1. CaCs$_4$F$_{12}$Mn$_3$ (Im$\bar{3}$m): r2SCAN+U electron band mass 0.48 m_e
2. In$_4$RuY (Pmma): r²SCAN ⟨V$_{Bader}$⟩(Y) 18.2 Å³, ⟨V$_{Bader}$⟩(Ru) 21.4 Å³, ⟨V$_{Bader}$⟩(In) 23.9 Å³
3. ordered Sr$_{0.5}$Ca$_{0.5}$Mg$_3$ (Amm2): r²SCAN mean Bader effective charge Q$_B$ of Sr 1.15 e, mean Bader effective charge Q$_B$ of Ca 1.25 e, mean Bader effective charge Q$_B$ of Mg -0.40 e
4. CaRhSi (P4/nmm): r²SCAN Rh–Si nearest-neighbor distance 2.42 Å, Ca–Rh nearest-neighbor distance 3.08 Å
5. TiPdCu2 (Pmmn): r²SCAN mean atomic volume 13.4 Å3/atom
6. CdZnAsBr (R3m): r2SCAN+rVV10 C$_{abs}$/V of a small sphere in water (400–700 nm) 3.9 μm²/μm³, C$_{abs}$/V of a small sphere in water (700–1350 nm) 0.42 μm²/μm³
7. Ga$_3$Pd$_5$ (Cmmm): r²SCAN mean Bader effective charge Q$_B$ of Pd -0.38 e, mean Bader effective charge Q$_B$ of Ga 0.63 e
8. AgCuO$_4$V (Pnma): HSE magnitude of the largest Cu magnetic moment within atomic spheres 0.75 μ_B [expt.: ordered moment = 0.13 μB (for Cu, 0.13 K, neutron powder diffraction)]
9. FeGaMnRu (Cm): r²SCAN Mn–Fe nearest-neighbor distance 2.55 Å, Fe–Ga nearest-neighbor distance 2.57 Å, Mn–Ru nearest-neighbor distance 2.58 Å
10. Ba$_3$BiO$_6$Rb (R$\bar{3}$c): r²SCAN Bi–O nearest-neighbor distance 2.15 Å, Rb–O nearest-neighbor distance 2.76 Å, Ba–O nearest-neighbor distance 2.78 Å
11. Na2Ni2NpTe4 (C2/m): r2SCAN+rVV10 Fermi-level DOS projected onto Ni 3d orbitals (per eV per Ni atom) 1.12, Fermi-level DOS projected onto Np 6d orbitals (per eV per Np atom) 0.22, Fermi-level DOS projected onto Np 5f orbitals (per eV per Np atom) 0.37, Fermi-level DOS projected onto Te 5s orbitals (per eV per Te atom) 0.007, Fermi-level DOS projected onto Te 5p orbitals (per eV per Te atom) 0.25
12. ordered Zr$_{0.25}$Ti$_{0.75}$Se$_2$ (R$\bar{3}$m): r2SCAN+rVV10 −ε′/ε″ (633 nm) 0.15, solar-weighted absorptance of an optically thick sample 60 %, daylight transmittance of a 10 nm film 56 %, width of the photon-energy range with hyperbolic dispersion 0.00 eV, mean imaginary part of the interband dielectric function from 800 to 2500 nm 11